Relaxed structures from a DFT study of In on Ba's site in BaTiO3 (P4mm)

They can include metastable forms and reference structures, such as a clean host or a free molecule. Learned potentials proposed many of the starting structures, and made any amorphous part.

A periodic cell (Ba11InO36Ti12, charge +1), relaxed in r2SCAN:
60
Lattice="-3.972 -7.944 -4.1134 3.972 -7.944 4.1134 -7.944 3.972 4.1134" pbc="T T T"
Ti -2.091 -9.855 -2.158
Ti -5.894 -6.041 -2.157
O -1.954 -11.936 -2.016
O -7.974 -5.939 -1.994
O -3.96 -5.934 -1.972
O -1.982 -3.946 -1.982
O -3.931 -9.93 -1.854
O -5.963 -7.902 -1.877
O -1.96 -7.929 -1.948
Ba -3.977 -7.937 0.015
Ba -7.987 -3.985 -0.026
Ba -3.98 -3.978 -0.004
O -1.959 -13.985 0.132
O -1.959 -9.927 0.149
O -1.979 -5.957 0.12
O -10.096 -5.865 0.121
O -5.949 -5.94 0.132
O -5.967 -1.984 0.107
O -1.651 -1.678 0.122
O -5.996 -9.953 0.151
Ti -9.993 -2.042 1.946
Ti -6.014 -1.993 1.947
Ti -1.987 -9.987 1.976
Ti -5.947 -9.905 1.992
Ti -2.027 -5.996 1.958
Ti -6.038 -5.935 1.961
O -1.945 -3.897 2.042
O -3.886 -1.955 2.018
Ti -1.954 -1.943 1.981
O -1.979 -11.902 2.109
O -4.006 -9.968 2.111
O 0.028 -9.928 2.143
O -6.001 -7.984 2.111
O -1.98 -7.927 2.125
O -3.941 -5.954 2.113
O 0.044 -5.971 2.097
O -7.939 -5.946 2.069
O -5.942 -3.96 2.11
O -7.912 -1.978 2.105
O -5.956 0.019 2.101
O -7.956 -10.102 2.276
Ba -3.964 -3.958 4.006
Ba -7.978 -7.993 4.076
Ba 0.036 -7.959 4.076
Ba -3.979 -7.947 4.082
Ba -7.951 -3.966 4.097
Ba 0.015 -3.986 4.092
Ba -7.963 0.016 4.082
Ba -3.998 0.016 4.093
O -5.961 -9.94 4.25
O -5.991 -5.982 4.176
O -1.956 -5.925 4.207
O -5.91 -1.975 4.212
Ti -6.007 -6.024 5.999
Ti -1.931 -6.004 6.043
Ti -6.009 -1.944 6.057
O -3.985 -5.927 6.17
O -5.894 -3.994 6.212
O -2.129 -4.003 6.351
In -4.08 -4.151 7.448
